How well do first-principles methods describe Sc2(SO4)3 (R-3c)?

Volume: expt.: 14.46 Å³/atom (diffraction) | calculated: HSE06 14.87 Å³/atom; r2SCAN 14.85 Å³/atom; r2SCAN+rVV10 14.47 Å³/atom